Calculated properties

When marcasite-type RuSb2 [Pnnm] is calculated with PBE, the V/N is 21.9 Å^3/atom. Experiment gives it a volume of 21.05 Å³/atom (diffraction).

When PtNiSi2 [#31] is calculated with PET-OMat-S (machine-learned potential), the V/N is 13.8 Å^3/atom.